DFT results

With r²SCAN, we obtain for Al6AsPSb4 (P1) an a-axis lattice constant of 4.226 Å, a lattice parameter b of 8.471 Å and a lattice parameter c of 9.411 Å.
Calculations on L21 Pd2SnTm with GGA-PBEsol yield an a-axis lattice constant of 6.668 Å. In experiments on it, a = 6.668 Å (powder X-ray diffraction).
Calculations on a Ru substitutional on Se (site 1 of 2) in epsilon-InSe (1 in 16) with r2SCAN+rVV10 yield an a-axis lattice constant of 4.015 Å, a lattice parameter c of 16.13 Å, an average distance from the dopant site to its 3 nearest neighbors of 2.753 Å and a relative change in mean atomic volume of -4.433 %.
With r²SCAN, we obtain for an In substitutional on Sr in CuO2Sr (Cmcm) (1 in 8) an a-axis lattice constant of 3.569 Å, a lattice parameter b of 15.95 Å, a lattice parameter c of 3.951 Å, an average distance from the dopant site to its 7 nearest neighbors of 2.436 Å and a relative change in mean atomic volume of -1.465 %.